According to r2SCANh, zircon-type holmium orthophosphate has a bulk modulus B of 162 GPa. Experiment gives HoPO4 (I41/amd) a bulk modulus of 152 GPa (zircon, single crystal, 300 K, high-pressure single-crystal XRD).
According to vdW-DF3-opt2, ilmenite-type manganese(II) titanate (remark: without LO-TO splitting) has a highest optical phonon frequency at Γ of 628 cm⁻¹. Measurements on MnTiO3 (R-3) find a highest zone-centre phonon of 684 cm⁻¹ (ilmenite, ceramic, 300 K, Raman spectroscopy).
At the optB86b-vdW level, sylvanite (AgAuTe4) (remark: without LO-TO splitting) shows a highest optical phonon frequency at Γ of 163 cm⁻¹. In experiments on it, the highest zone-centre phonon is 158 cm⁻¹ (300 K, polarized Raman).
According to r2SCAN+D3, cubic niobium mononitride has a formation energy per atom of -1.17 eV/atom. As measured, NbN (phase not stated) has a formation enthalpy of -235.1 kJ/mol (298 K).